Computed values

RuVO4 in Cmmm (in the unit cell of RuNbO4) was studied in DFT-PBEsol, where its theoretical bandgap equals 0.00 eV.

Within Stillinger-Weber (force field), wurtzite CdSe is found to have a volume per atom of 27.7 A^3/atom. In the lab, it shows a volume of 28.05 Å³/atom (diffraction).

Sc5AlN6 in C2/m was studied in PET-OMAD-S+D3(BJ) (machine-learned potential), where its lowest zone-center optical phonon frequency (negative if imaginary) equals 187.1 cm⁻¹.

Li2MnN2 in P-3m1 (uniaxial strain ∥ [1-100]: +0.75%) was studied in DFT (r2SCAN), where its volume per atom equals 8.3 A^3/atom.

La4YLuO9 in Cm was studied in DFT-PBEsol, where its theoretical bandgap equals 3.86 eV.

RuNi3Si8 in C2/m was studied in DFT-PBE, where its volume per atom equals 13.8 A^3/atom.

Ca7La in P-6m2 was studied in DFT-PBEsol, where its density of states within about 0.2 eV of the Fermi energy equals 1.501 states/eV per atom.

Within DFT-PBE, BaMg2P2 in P-3m1 (under biaxial strain of +2.4% in the (10-10) plane, other dimensions fixed) is found to have an E(ε) − E(0) of 10.85 meV per atom and an average in-plane stress (σ_xx + σ_yy)/2 (tensile > 0) of 2.723 GPa.

Within MACE-MPA-0 (machine-learned potential), inverse Heusler Mn2CoAl is found to have a volume per atom of 11.7 A^3/atom.

Within DFT-PBE, Mo in Fm-3m is found to have a density of states within about 0.2 eV of the Fermi energy of 1.288 states/eV per atom, an average band velocity magnitude at E_F of 5.291 10⁵ m/s and a total energy with respect to the body-centered cubic phase of 420.6 meV per atom.

Within DFT-PBE, NaLuS2 in R-3m (shear strain of +3.6% between the [1-100] and [11-20] directions) is found to have an orientationally averaged effective hole mass (harmonic average) of 0.541 m0, an E(ε) − E(0) of 3.719 meV per atom and a σ_shear of 1.502 GPa.

Ca4SbBiO in I4mm was studied in DFT (LDA) (remark: without LO-TO splitting), where its highest optical phonon frequency at Γ equals 362 cm⁻¹.

A two-dimensional (2D) nanosheet of InSe (+1.6% in-plane uniaxial strain perpendicular to the shortest lattice vector, other dimensions fixed) was studied in DFT-PBEsol, where its theoretical bandgap equals 1.52 eV.

Within revPBE, TaNb2TiN4 in R3m (in the unit cell of TaNb2VN4) is found to have a density of states within about 0.2 eV of the Fermi energy of 0.447 states/eV per atom.

Within DFT (r2SCAN), HfSi2GeO8 in P-1 (12 GPa) is found to have an orientationally averaged effective hole mass (harmonic average) of 1.527 m0.

Within r2SCAN+rVV10, WMoS4 in P-6m2 (remark: doubtful) is found to have a m_e* of 0.66 m0.

CuZnCl4 in P-4m2 (-0.75% (001) biaxial strain) was studied in PBE+D3(BJ), where its unit cell dimension a equals 3.612 Å, its c-axis lattice parameter equals 10.69 Å, its ρ_calc equals 3.223 g/cm3, its mean NN distance equals 2.263 Å, its minimum first-shell coordination distance d_min of Cu equals 2.244 Å and its maximum distance from Cu to its first-shell neighbors equals 2.244 Å.

Co3Ni3GeSi2 in Pm was studied in MACE-MPA-0 (machine-learned potential), where its E_f equals -0.37 eV/atom.

Mg5Zn2O7 in C2/m (+4.5% [010] uniaxial strain, lateral dimensions fixed) was studied in DFT-PBEsol, where its m_e* equals 0.29 m0.

Within DFT (LDA), AlB2N3 in P63mc (under biaxial strain of +1% in the (0001) plane, other dimensions fixed) (remark: without LO-TO splitting) is found to have a highest optical phonon frequency at Γ of 1243 cm⁻¹.

Sr2ZrNbO6 in P4/mmm was studied in SevenNet-0 (machine-learned potential), where its volume per atom equals 14.3 A^3/atom.

Zn2Co3NiO8 in R-3m was studied in DFT (r2SCAN), where its maximum site-projected spin moment equals 1.160 Bohr magnetons.

Within PBE+D4, ordered MgS0.5Se0.5 in P-4m2 is found to have a theoretical bandgap of 2.60 eV.

bct Sn in I4/mmm was studied in DFT-PBE, where its bulk modulus B equals 45 GPa. In the lab, it shows a bulk modulus of 56.65 GPa (body-centered tetragonal, high-pressure phase, extrapolated to zero pressure, diamond anvil XRD).

ScTaO4 in P21 was studied in DFT-PBE (remark: doubtful), where its orientationally averaged effective hole mass (harmonic average) equals 3.531 m0.

Within SCAN, CSi3 in R3 is found to have a theoretical minimum direct band gap of 1.096 eV.

Within PBEsol+U, MnAl in Pm-3m is found to have a volume per atom of 12.4 A^3/atom.

A two-dimensional (2D) nanosheet of CuTe2Br (in the unit cell of CuTe2Cl) was studied in LAK, where its theoretical bandgap equals 1.10 eV.

rutile NbO2 in P42/mnm was studied in DFT (r2SCAN), where its volume per atom equals 11.8 A^3/atom. When NbO2 (I41/a) is measured, the volume is 11.69 Å³/atom (diffraction).

Within CHGNet 0.3.0 (machine-learned potential), Pb3ZnTe4 in R-3m (6 GPa) is found to have a volume per atom of 28.8 A^3/atom.

Within MACE-MPA-0 (machine-learned potential), La2AuCuSe4 in Pma2 (-3.6% biaxial strain in the (001) plane, other dimensions held) is found to have an E(ε) − E(0) of 23.30 meV per atom and an average in-plane stress (σ_xx + σ_yy)/2 (tensile > 0) of -4.467 GPa.

Within PET-OMAD-S (machine-learned potential), ZrTiVN3 in P3m1 (uniaxial strain ∥ [1-100]: +1.6%) is found to have an E(ε) − E(0) of 2.033 meV per atom and an axial stress under uniaxial loading (tensile positive) of 4.123 GPa.